First-principles data

BEEF-vdW gives Hf2Sn2O (P4/mmm) (remark: without LO-TO splitting) a highest phonon wavenumber at q = 0 (without LO–TO splitting) of 464 cm⁻¹.
DFT-HSE06 predicts that LaNi2B2C (I4/mmm) has an atomic volume of 12 Å3/atom.
DFT-r2SCAN predicts that ordered In0.5Ga2.5BP4 (R3m) has a computed minimum direct band gap of 0.248 eV.
SevenNet-l3i5 (machine-learned potential) predicts that Rh2CuAl (P4/mmm) has a K_0 of 180 GPa.
HSE12s predicts that Y2Au3Si (R-3m) has an atomic volume of 20 Å3/atom.
DFT-PBEsol gives MgAl2TiO6 (R3) a heat of formation of -3.0 eV per atom.
MACE-MPA-0 (machine-learned potential) predicts that NaAlHfO4 (I-4) (remark: without LO-TO splitting) has a highest phonon wavenumber at q = 0 (without LO–TO splitting) of 805 cm⁻¹.
DFT-r2SCAN predicts that YScIn2N4 (Pmm2) has an a-axis lattice constant of 3.332 Å, a cell parameter along the b axis of 4.723 Å, a cell length c of 6.548 Å, a theoretical density of 6.760 g/cc, a mean NN distance of 2.309 Å and a shortest N nearest-neighbour distance of 2.283 Å.
PET-OMAD-S (machine-learned potential) predicts that Rb2TeO3 (P321) has a lowest zone-center optical phonon frequency (negative if imaginary) of 53.45 cm⁻¹.
DFT-r2SCAN gives NbRh2Al (P4/mmm) a heat of formation of -0.8 eV per atom.
HSEsol predicts that Ti3MoCu2 (P4/mmm) has an atomic volume of 15 Å3/atom.
DFT (LDA) predicts that ordered Cd0.25Zn0.75S (P-4m2) has a computed minimum direct band gap of 1.649 eV. Experimentally, Cd0.25Zn0.75S (alloy, P63mc) has a band gap of 3.2 eV (film, optical absorption).
DFT-HSE06 gives ordered Ga0.8In0.2As (I-4m2) (remark: without LO-TO splitting) a highest phonon wavenumber at q = 0 (without LO–TO splitting) of 277 cm⁻¹.
r2SCAN+rVV10 predicts that YFeB2O6 (R-3) (remark: not the ground state) has a net magnetization of 0.5 μ_B/atom.
DFT-r2SCAN gives ordered Si0.5Ge0.125Sn0.375 (R3m) (+2% biaxial strain in the (0001) plane) a lattice strain perpendicular to the (0001) planes of -0.916 %.
DFT-PBEsol predicts that Ir4Ni (R-3m) (-3% biaxial strain in the (0001) plane, other dimensions held) (remark: without LO-TO splitting) has a highest phonon wavenumber at q = 0 (without LO–TO splitting) of 292 cm⁻¹.
rev-vdW-DF2 gives Ta2NbAsP2 (Amm2) (-3% uniaxial strain along [001]) a computed band gap E_g of 0.0 eV.
DFT-r2SCAN gives Nb2W2CN3 (P3m1) an electronic DOS in a window of about ±0.2 eV centered on the Fermi energy of 0.255 states/eV per atom.
DFT-r2SCAN predicts that Al2S3 (Imm2) has a G_VRH of 24.46 GPa, an E_VRH of 59.74 GPa, a Poisson's ratio from the Hill-averaged bulk and shear moduli of 0.221, a longitudinal wave velocity of the polycrystalline aggregate of 5.468 km s⁻¹ and a polycrystalline transverse sound velocity of 3.272 km s⁻¹.
DFT-r2SCAN gives TaMn4Ru (F-43m) (-2% biaxial strain in the (111) plane) an a-axis lattice constant of 6.582 Å, a theoretical density of 11.70 g/cc, a mean NN distance of 2.424 Å, a shortest Mn nearest-neighbour distance of 2.266 Å, a maximum distance from Mn to its first-shell neighbors of 2.362 Å and a lattice strain perpendicular to the (111) planes of 1.787 %.
DFT-r2SCAN gives Ga2Al (P4/mmm) a mean Fermi speed of 11.07 10⁵ m/s, an isotropically averaged Drude plasma energy of 10.75 eV, a Drude plasma frequency for light polarized in the basal plane of 10.77 eV, a free-carrier plasma energy in the c direction of 10.71 eV, an orientationally averaged ρλ figure of merit of 6.245 10⁻¹⁶ Ω m² and a product of resistivity and electron mean free path in the ab plane of 6.189 10⁻¹⁶ Ω m².
DFT-HSE06 predicts that HgGaAlS3Se (P1) has a computed band gap E_g of 2.6 eV.
r2SCAN+D3(BJ) predicts that PN (C2/m) has an atomic volume of 20 Å3/atom.
MVS gives rock-salt YN (Fm-3m) (+1.5% biaxial strain in the (001) plane) a computed minimum direct band gap of 1.120 eV. When unstrained YN (Fm-3m) is measured, the smallest direct gap is 1.45 eV (powder, optical absorption edge).